First-principles data

crystal & space group & system & method & remark & computed lowest direct band-gap energy E$_{dir}$ [eV] & lab value \\
\hline
ordered Ge$_{0.5}$Si$_{0.5}$O$_2$ & Cmmm & +1% biaxial strain in the (001) plane & GW (G0W0 from PBE) & - & 5.203 & - \\
ordered ZrSe$_{1.5}$S$_{0.5}$ & Cm & +0.5% biaxial strain in the (100) plane & HSE06@PBE & - & 0.958 & - \\
2H β-GaSe & - & - & HSE06 & - & 1.748 & smallest direct gap = 1.97 eV (powder, diffuse reflectance) \\
In2SeS & R3m & - & GW (G0W0 from PBE) & - & 1.197 & - \\
ordered Ga$_{0.25}$Al$_{0.75}$As & Cm & +4.5% shear strain between [001] and [010] & HSE06@PBE & - & 1.602 & unstrained Ga0.25Al0.75As (alloy, F-43m): smallest direct gap = 2.42 eV (300 K, Schottky barrier photoresponse) \\
ordered Mg$_{0.5}$Cd$_{0.5}$S & I$\bar{4}$2d & - & LDA & - & 2.211 & - \\
BAlAsBi & R3m & - & MS2 & - & 0.600 & - \\
Ga$_2$InP$_3$ & P3m1 & - & PBEsol+D3(BJ) & - & 1.058 & - \\
Ge$_5$Si & P3m1 & +2% biaxial strain in the (0001) plane & GFN1-xTB (tight binding) & doubtful: the gap is so narrow that the bands may be crossed or inverted & 0.171 & - \\
rutile GeO2 & P42/mnm & +1.5% shear strain between [110] and [001] & LDA & - & 1.978 & unstrained GeO2 (rutile, P42/mnm): band gap = 4.6 eV \\
TiSnBa$_2$O$_6$ & Fm$\bar{3}$m & +2% biaxial strain in the (001) plane, other dimensions held & PBE & - & 2.370 & - \\
α-Ge$_3$N$_4$ & - & +1% biaxial strain in the (0001) plane & LDA & - & 2.279 & - \\
SnSiO4 & P2 & at 3 GPa & r2SCAN & - & 2.916 & - \\
Ge$_2$ZrTiO$_6$ & P4/mmm & - & PBEsol & - & 1.437 & - \\
LaSbIn$_2$O$_6$ & P$\bar{3}$m1 & - & HSE06@PBE & - & 3.525 & - \\
α-SnO & P4/nmm & +2% biaxial strain in the (001) plane & rVV10 & - & 1.964 & unstrained SnO (P4/nmm): smallest direct gap = 2.27 eV \\
SnPbO$_3$ & P4mm & - & MS2 & - & 2.758 & SnPbO3 (Fd-3m): band gap = 2.8 eV (powder, UV-vis diffuse reflectance) \\
ordered Hf$_{0.5}$Zr$_{0.5}$O$_2$ & Pmmn & +1% uniaxial strain along [100] & HSE06@PBE & - & 6.178 & - \\
h-BN & P6$_3$/mmc & -2% uniaxial strain along [1-100] & HSE06@PBE & - & 4.908 & BN (hexagonal (layered), P63/mmc): smallest direct gap = 6.42 eV (film, 300 K, photocurrent excitation spectroscopy) \\
HgAgAsS$_3$ & Cc & +1% biaxial strain in the (001) plane & mBJ & - & 1.856 & unstrained HgAgAsS3 (Cc): band gap = 1.9 eV (powder) \\
ZnF$_2$ & Fm$\bar{3}$m & - & LDA+U & - & 4.556 & ZnF2 (P42/mnm): band gap = 7.0 eV \\
Ga$_3$InTeSe$_3$ & P3m1 & +3.6% shear strain between [1-100] and [11-20] & GW (G0W0 from PBEsol) & - & 0.748 & - \\
VTaS$_5$ & P2$_1$/m & - & B3LYP & - & 2.191 & - \\
Al$_2$GaInN$_4$ & Cm & +2% biaxial strain in the (001) plane & PBE & - & 1.440 & - \\
Zn$_4$HgS$_3$Se$_2$ & Cm & -2% biaxial strain in the (0001) plane & HSE06@PBE & - & 1.020 & - \\
ordered Cd$_{0.5}$Mg$_{0.5}$Te & P3m1 & - & revPBE & - & 1.322 & - \\
SnO$_2$ & P3$_2$21 & - & PBE & - & 1.934 & SnO2 (P42/mnm): band gap = 3.5 eV (approximate) \\
Ca2BiBr & P-6m2 & - & HSEsol & - & 0.345 & - \\
TiSiC$_2$ & R3m & -0.75% biaxial strain in the (0001) plane & r2SCAN & - & 1.636 & - \\
SnBaBr$_4$ & P4/nmm & - & HSE06@PBE & - & 3.619 & - \\
GeSSe & - & sheet, +1.5% biaxial strain in its plane & HSE06 & - & 1.488 & - \\
Sn$_3$HfS$_4$Se$_4$ & - & two-dimensional structure & HSE06@PBE & - & 1.571 & - \\